Computed values

HSE12s gives L12 LaSn3 (Pm-3m) a theoretical band gap of 0.0 eV. When LaSn3 (Pm-3m) is measured, the band gap is 0 eV (a metal, no gap).
vdW-DF3-opt2 predicts that rhombohedral Al₄BN₄P (No. 160) (remark: doubtful: it includes the strain energy of another functional's geometry) has a formation energy of -0.9 eV/atom.
r2SCAN+D3(BJ) gives monoclinic C₆H₈N₂O₂ (No. 14) a formation energy of -0.1 eV/atom.
WC gives TaSi3C2Ge2 (P-4m2) (remark: doubtful) a density of states within about 0.2 eV of the Fermi level of 0.318 states/eV per atom.